formula; symmetry; case; functional; remark; theoretical direct band gap [eV]; lab value
willemite-II Si3N4; I-43d; -4.5% biaxial strain in the (110) plane, other dimensions held; HSE06@PBE; -; 5.566; unstrained Si3N4 (c (cubic), Fd-3m): band gap 4.8 eV
zinc sulphate; F4̄3m; at 1.5 GPa; HSE06@PBE; -; 6.665; -
GaCu₂YO₄; P3̄m1; -; HSEsol; -; 2.951; -
ordered Cd₀.₂₅Mg₀.₇₅S₀.₇₅Te₀.₂₅; P3m1; -; PBEsol; -; 0.892; -
potassium niobium oxide; Pm3̄m; +1.5% shear strain between [001] and [110]; PBEsol; -; 2.138; -
CdPbSeTe; R3m; at 4.5 GPa; HSE06; -; 1.320; -
ordered Rb₀.₅K₀.₅CuO₂; Amm2; -1.6% biaxial strain in the (001) plane; PBEsol; -; 1.251; -
Al₃Ga₃As₅Sb; Cm; +2% biaxial strain in the (001) plane, other dimensions held; PBE; -; 0.223; -
thenardite (Na2SO4); Fddd; +1% uniaxial strain along [100]; WC; -; 5.471; -
ordered Hf₀.₆Zr₀.₄Se₂; P3̄m1; -0.5% biaxial strain in the (0001) plane; PBE+D3(BJ); doubtful: the gap is so narrow that the bands may be crossed or inverted; 1.023; -
ordered Sn₀.₅Ge₀.₅Ti₂O₆; C2; -; PBEsol; -; 3.594; -
Sn₂PbSrO₆; I4̄2m; -1.5% uniaxial strain along [110]; HSE06@PBE; -; 3.212; -
Ga7AlN8; Cm; -; LDA; -; 1.942; -
GeSiO4; I-4m2; -; PBEsol; doubtful; 3.997; -
ordered ZnS₀.₅Se₀.₅; R3m; -; PBE; -; 1.536; -
2H-silver gallium oxide; -; -1.2% biaxial strain in the (0001) plane; PBE+D3; -; 1.627; unstrained AgGaO2 (Pna21): band gap 2.19 eV (powder)